According to r²SCAN+rVV10, harmonic, rhombohedral Cd4 Te5 Zn1 (R3m) (element: Te) has an RMS displacement of Te along one axis at 298 K (r2SCAN) of 0.133 Å. As measured, BaNb2O6 (C2221) has a band gap of 3.77 eV (powder, diffuse reflectance). At the HSE06 level, BaNb2O6 (Pbam) shows a theoretical min. direct gap of 4.63 eV. Measurements on Ge5 Ti6 (Ibam) find a volume of 16.00 Å³/atom (diffraction). At the r2SCAN level, orthorhombic Ge5 Ti6 (Ibam) shows an atomic volume of 16 Å3/atom. According to r2SCAN, trigonal As2 Mn1 O6 (P-31m) has a density ρ of 5.32 g/cm³, a formation energy with respect to competing phases of -15 meV per atom and an atomization energy per atom of 4.42 eV/atom. As measured, Ca2 Ge1 O4 (cunyite, Pnma) has a thermal conductivity of 0.03 W/(cm K) (298 K, Cr4+-doped laser crystal). At the PBEsol level, orthorhombic Ca2 Ge1 O4 (Imma) (temperature: 300) shows a lattice thermal conductivity κ_l parallel to c at T = 300 K from Boltzmann transport calculations with the PBEsol functional of 6.08 W/m-K. At the r²SCAN+rVV10 level, trigonal K1 O8 Sc1 W2 (P-3m1) shows a bulk modulus B_0 of 43 GPa. At the r²SCAN+rVV10 level, rhombohedral Ge7 Ho1 Ir3 (R-3c) shows a density ρ of 11.34 g/cm³, a formation energy with respect to competing phases of -27 meV per atom and a DOS(E_F) of 0.08 per eV per atom. In the lab, RbAlF4 (P4/mbm) shows a volume of 13.75 Å³/atom (diffraction). At the r²SCAN+rVV10 level, RbAlF4 (P-62m) shows an atomic volume of 14 Å3/atom. According to r²SCAN+rVV10, tetragonal Al1 Cu1 Ge1 S4 (I-4) has a formation energy of -0.7 eV/atom. According to HSE06, on the structure from r²SCAN, hexagonal Li1 O2 Ta1 (P63/mmc) has an ion-clamped dielectric constant from the HSE06 hybrid functional of 7.18. According to HSE06, orthorhombic C2 F1 Y4 (Imma) has a theoretical band gap of 0.0 eV. At the HSE06 level, orthorhombic Al2 O5 Sr2 (Pbca) shows an electronic dielectric constant of 2.94, a min ω_opt(Γ) of 63 cm-1 and a wavenumber of the highest vibrational mode at the Brillouin zone center with TO–LO splitting of 869 cm-1. At the r2SCAN level, A15 Zr3Au (Pm-3n) shows an rms electron velocity at the Fermi level of 3.37 10⁵ m/s. At the r2SCAN level, monoclinic Ho2 Ir2 Si1 (C2/c) shows an intrinsic resistivity at 300 K of 100 μΩ-cm. According to r²SCAN+U, monoclinic Ca1 Fe1 La1 O6 Ta1 (Pc) has a theoretical band gap of 2.5 eV. According to r2SCAN, Bi4Te5S (Cm) has an electronic dielectric constant of 21.11.